Calculated properties

PBEsol+D3(BJ) run on InAlO3 [Cc], (010) surface, 12.3 Å film finished: VBM depth below vacuum = 6.56 eV
DFT (PBEsol) run on Cs2BrI [P4/mmm], (110) surface, 12.4 Å film finished: VBM depth below vacuum = 5.13 eV
rev-vdW-DF2 run on BaClBr [No. 129], (100)-oriented surface, d_slab = 7.4 Å finished: VBM depth below vacuum = 7.24 eV
r2SCAN meta-GGA run on BN [No. 42], 2D sheet, 2 monolayers finished: VBM depth below vacuum = 5.97 eV
PBE+D3(BJ) run on InGaSe2 [R3m], sheet, 4 layers (remark: doubtful) finished: VBM depth below vacuum = 5.60 eV
HSE06@PBE run on Zr₂HfSe₆ [No. 148], 2D sheet, 4 monolayers finished: VBM depth below vacuum = 6.01 eV
HSE06@PBE run on Al₂PSb [No. 156], (112̄0)-oriented surface, d_slab = 4.1 Å finished: VBM depth below vacuum = 5.87 eV
revPBE+D3(BJ) run on monoclinic Ga₂O₃, (100)-oriented surface, d_slab = 17.9 Å finished: VBM depth below vacuum = 6.87 eV
DFT (PBEsol) run on SnCs₂I₆ [No. 225], (111)-oriented surface, d_slab = 20.9 Å finished: VBM depth below vacuum = 5.72 eV [experiment: SnCs2I6 (Fm-3m): ionisation energy = 5.92 eV (approximate value, X-ray photoelectron spectroscopy)]
r2SCAN meta-GGA run on AlGa₄P₂As₃ [No. 160], (112̄0)-oriented surface, d_slab = 7.9 Å finished: VBM depth below vacuum = 5.43 eV
HSE03 run on cuprite Cu₂O, (111)-oriented surface, d_slab = 4.9 Å finished: VBM depth below vacuum = 5.88 eV [experiment: ionisation energy = 5.78 eV ((111) face, 90 K, 6 eV laser photoemission)]
HSE03 run on diamond-cubic Ge, (111)-oriented surface, H-capped slab of thickness 13.3 Å finished: VBM depth below vacuum = 4.67 eV
r2SCAN meta-GGA run on InGaAsBi [No. 160], (112̄0)-oriented surface, d_slab = 8.8 Å finished: VBM depth below vacuum = 4.60 eV
HSE06@PBE run on HgAs₂O₆ [No. 162], (112̄0)-oriented surface, d_slab = 5.0 Å finished: VBM depth below vacuum = 8.66 eV
HSE06@PBE run on AlGaInAs₃, (010)-oriented slab, thickness ≈ 10 Å, indexed as {100} in the underlying tetragonal cell, Sb substituted for the outermost As finished: VBM depth below vacuum = 4.70 eV
DFT (PBEsol) run on CuLaOSe [No. 129], (100)-oriented surface, d_slab = 4.0 Å finished: VBM depth below vacuum = 4.01 eV